When monoclinic barium carbonate (space group P2$_{1}$/m) is calculated with r2SCAN, the gap slope with pressure is 24.5 meV/GPa, the calculated gap slope with log volume is -1.01 eV, the calculated least direct gap slope with log volume is -1.24 eV and the hydrostatic bulk modulus is 41.1 GPa. Measurements on BaCO3 (witherite, Pnma) find a bulk modulus of 50 GPa (diamond-anvil direct volume measurement). When triclinic Tl$_{2}$Co(H$_{2}$P$_{2}$O$_{7}$)$_{2}$·2H$_{2}$O (space group P-1) is calculated with r2SCAN+U, the gap slope with pressure is -13.1 meV/GPa, the calculated gap slope with log volume is 0.30 eV, the calculated least direct gap slope with log volume is 0.30 eV, the log moment slope with log volume is -0.01 and the hydrostatic bulk modulus is 22.7 GPa. We ran r2SCAN on Cs2W3O9(TeO3) (space group P63) and found that its gap slope with pressure is -27.8 meV/GPa, its calculated gap slope with log volume is 1.28 eV, its calculated least direct gap slope with log volume is 1.11 eV and its hydrostatic bulk modulus is 45.9 GPa. We ran r2SCAN+U+rVV10 on monoclinic Co$_{5}$MnO$_{12}$ (space group C2/m) and found that its gap slope with pressure is -33.2 meV/GPa, its calculated gap slope with log volume is 1.52 eV, its log moment slope with log volume is 0.20 and its hydrostatic bulk modulus is 45.8 GPa. We ran r2SCAN+U on MgMn2(BO3)2 (space group R3) and found that its gap slope with pressure is -4.3 meV/GPa, its calculated gap slope with log volume is 0.55 eV, its calculated least direct gap slope with log volume is -0.27 eV, its log moment slope with log volume is 0.10 and its hydrostatic bulk modulus is 128 GPa. When Ga2(HPO3)3·4H2O (space group P21) is calculated with r2SCAN, the gap slope with pressure is 145 meV/GPa, the calculated gap slope with log volume is -3.83 eV, the calculated least direct gap slope with log volume is -3.75 eV and the hydrostatic bulk modulus is 26.5 GPa. We ran r2SCAN+U on MgCr2O4 (space group Cmcm) and found that its gap slope with pressure is 3.9 meV/GPa, its calculated gap slope with log volume is -0.78 eV, its log moment slope with log volume is 0.21 and its hydrostatic bulk modulus is 202 GPa. In experiments on it, the bulk modulus is 185.4 GPa (with its pressure derivative fixed at 4, by x-ray diffraction under pressure). We ran r2SCAN+rVV10 on monoclinic Na$_{2}$SnSe$_{3}$ (space group P2$_{1}$/c) and found that its gap slope with pressure is 19.2 meV/GPa, its calculated gap slope with log volume is -0.34 eV, its calculated least direct gap slope with log volume is -0.34 eV and its hydrostatic bulk modulus is 17.8 GPa. When orthorhombic Sr$_{5}$(BO$_{3}$)$_{3}$F (space group Pnma) is calculated with r2SCAN, the gap slope with pressure is 92.1 meV/GPa, the calculated gap slope with log volume is -6.45 eV, the calculated least direct gap slope with log volume is -6.50 eV and the hydrostatic bulk modulus is 70.0 GPa. When trigonal Ba$_{3}$CoRu$_{2}$O$_{9}$ (space group P-3m1) is calculated with r2SCAN+U, the gap slope with pressure is -4.0 meV/GPa, the calculated gap slope with log volume is 0.60 eV, the calculated least direct gap slope with log volume is 0.60 eV, the log moment slope with log volume is 0.24 and the hydrostatic bulk modulus is 149 GPa. When huntite-type terbium ferroborate is calculated with r2SCAN+U (remark: 4f levels left out; 4f moments left out), the gap slope with pressure is 15.3 meV/GPa, the calculated gap slope with log volume is -2.67 eV, the calculated least direct gap slope with log volume is -2.71 eV, the log moment slope with log volume is 0.04 and the hydrostatic bulk modulus is 175 GPa. When C14H12Cl2N2O (space group P-1) is calculated with r2SCAN+rVV10, the gap slope with pressure is -57.7 meV/GPa, the calculated gap slope with log volume is 0.71 eV, the calculated least direct gap slope with log volume is 1.05 eV and the hydrostatic bulk modulus is 12.2 GPa. When triclinic C$_{10}$H$_{28}$Cl$_{4}$P$_{4}$Si (space group P-1) is calculated with r2SCAN+rVV10, the gap slope with pressure is 34.6 meV/GPa, the calculated gap slope with log volume is -0.37 eV, the calculated least direct gap slope with log volume is -0.61 eV and the hydrostatic bulk modulus is 10.7 GPa. We ran r2SCAN+rVV10 on monoclinic SbAs$_{3}$Te$_{6}$ (space group P2$_{1}$/m) and found that its gap slope with pressure is -15.2 meV/GPa, its calculated gap slope with log volume is 0.34 eV, its calculated least direct gap slope with log volume is 0.58 eV and its hydrostatic bulk modulus is 22.5 GPa. When orthorhombic GeS (germanium(II) sulfide) (space group Fddd) is calculated with r2SCAN, the gap slope with pressure is -161 meV/GPa, the calculated gap slope with log volume is 4.24 eV, the calculated least direct gap slope with log volume is 3.55 eV and the hydrostatic bulk modulus is 26.3 GPa. Experiment gives GeS (alpha-SnS type, Pnma) a bulk modulus of 40.7 GPa. When monoclinic CsC$_{2}$N$_{5}$ (space group C2/c) is calculated with r2SCAN, the gap slope with pressure is -132 meV/GPa, the calculated gap slope with log volume is 1.77 eV, the calculated least direct gap slope with log volume is 1.77 eV and the hydrostatic bulk modulus is 13.4 GPa. We ran r2SCAN+rVV10 on orthorhombic Cs$_{3}$FeS$_{3}$ (space group Cmce) and found that its gap slope with pressure is -15.7 meV/GPa, its calculated gap slope with log volume is 0.32 eV, its calculated least direct gap slope with log volume is 0.32 eV, its log moment slope with log volume is 0.11 and its hydrostatic bulk modulus is 20.7 GPa. We ran r2SCAN+U on NiP3O9 (space group Pbcm) and found that its gap slope with pressure is 43.7 meV/GPa, its calculated gap slope with log volume is -2.20 eV, its calculated least direct gap slope with log volume is -1.99 eV, its log moment slope with log volume is 1.55 and its hydrostatic bulk modulus is 50.4 GPa. We ran r2SCAN on hexagonal Er$_{3}$BeCrS$_{7}$ (space group P6$_{3}$) (remark: 4f levels left out; 4f moments left out) and found that its gap slope with pressure is -49.0 meV/GPa, its calculated gap slope with log volume is 2.79 eV, its log moment slope with log volume is 0.20 and its hydrostatic bulk modulus is 57.0 GPa. We ran r2SCAN on orthorhombic Dy$_{3}$GaO$_{6}$ (space group Cmc2$_{1}$) (remark: 4f levels left out) and found that its gap slope with pressure is 22.0 meV/GPa, its calculated gap slope with log volume is -3.44 eV, its calculated least direct gap slope with log volume is -3.92 eV and its hydrostatic bulk modulus is 156 GPa. We ran r2SCAN+U on MnZrO3 (space group R3c) and found that its gap slope with pressure is -14.8 meV/GPa, its calculated gap slope with log volume is 2.57 eV, its calculated least direct gap slope with log volume is 2.53 eV, its log moment slope with log volume is 0.11 and its hydrostatic bulk modulus is 174 GPa. We ran r2SCAN+rVV10 on Au(O2)F (space group C2221) and found that its gap slope with pressure is -56.9 meV/GPa, its calculated gap slope with log volume is 2.18 eV, its calculated least direct gap slope with log volume is 0.92 eV and its hydrostatic bulk modulus is 38.3 GPa. We ran r2SCAN+rVV10 on trigonal KYMgBr$_{6}$ (space group P-31c) and found that its gap slope with pressure is -29.3 meV/GPa, its calculated gap slope with log volume is 0.46 eV, its calculated least direct gap slope with log volume is 0.25 eV and its hydrostatic bulk modulus is 15.6 GPa. We ran r2SCAN+U on MgCoSnF6 (space group P312) and found that its gap slope with pressure is -77.1 meV/GPa, its calculated gap slope with log volume is 5.70 eV, its calculated least direct gap slope with log volume is 5.68 eV, its log moment slope with log volume is 0.00 and its hydrostatic bulk modulus is 73.9 GPa. When orthorhombic In$_{2}$SnMoO$_{8}$ (space group Cmmm) is calculated with r2SCAN, the gap slope with pressure is 15.2 meV/GPa, the calculated gap slope with log volume is -2.72 eV, the calculated least direct gap slope with log volume is -2.68 eV and the hydrostatic bulk modulus is 179 GPa. We ran r2SCAN+rVV10 on C4H9N9O5 (space group P-1) and found that its gap slope with pressure is -153 meV/GPa, its calculated gap slope with log volume is 2.99 eV, its calculated least direct gap slope with log volume is 3.03 eV and its hydrostatic bulk modulus is 19.5 GPa. When Ga2Te2Se (space group Cc) is calculated with r2SCAN+rVV10, the gap slope with pressure is 18.0 meV/GPa, the calculated gap slope with log volume is -0.51 eV, the calculated least direct gap slope with log volume is -0.39 eV and the hydrostatic bulk modulus is 28.2 GPa. Experiment gives Ga2Te2Se (defect zincblende, semi-periodic 2D vacancy structures, F-43m) a bulk modulus of 40.5 GPa (powder, 300 K, high-pressure X-ray diffraction in diamond anvil cell). When monoclinic Na$_{2}$Ti$_{3}$Cl$_{8}$ (space group C2/m) is calculated with r2SCAN+U, the gap slope with pressure is -86.6 meV/GPa, the calculated gap slope with log volume is 2.14 eV, the calculated least direct gap slope with log volume is 1.89 eV, the log moment slope with log volume is 0.09 and the hydrostatic bulk modulus is 24.7 GPa. We ran r2SCAN+rVV10 on orthorhombic Ge$_{2}$TeSe (space group Pmc2$_{1}$) and found that its gap slope with pressure is 5.1 meV/GPa, its calculated gap slope with log volume is -0.16 eV and its hydrostatic bulk modulus is 30.9 GPa. In experiments on Ge2TeSe (alloy, R3m), the bulk modulus is 43 GPa (synchrotron powder XRD in a diamond anvil cell). When ScAlF6 (space group Fm-3m) is calculated with r2SCAN, the gap slope with pressure is 60.0 meV/GPa, the calculated gap slope with log volume is -6.90 eV, the calculated least direct gap slope with log volume is -6.90 eV and the hydrostatic bulk modulus is 115 GPa. When hcp xenon (space group P6$_{3}$/mmc) is calculated with r2SCAN+rVV10, the gap slope with pressure is 124 meV/GPa, the calculated gap slope with log volume is -0.52 eV, the calculated least direct gap slope with log volume is -0.52 eV and the hydrostatic bulk modulus is 4.2 GPa. In experiments on Xe (solid, Fm-3m), the bulk modulus is 3.6 GPa (low-temperature solid). When cubic LaPtSb (space group F-43m) is calculated with r2SCAN+rVV10, the gap slope with pressure is 65.5 meV/GPa, the calculated gap slope with log volume is -6.29 eV, the calculated least direct gap slope with log volume is -6.29 eV and the hydrostatic bulk modulus is 95.9 GPa.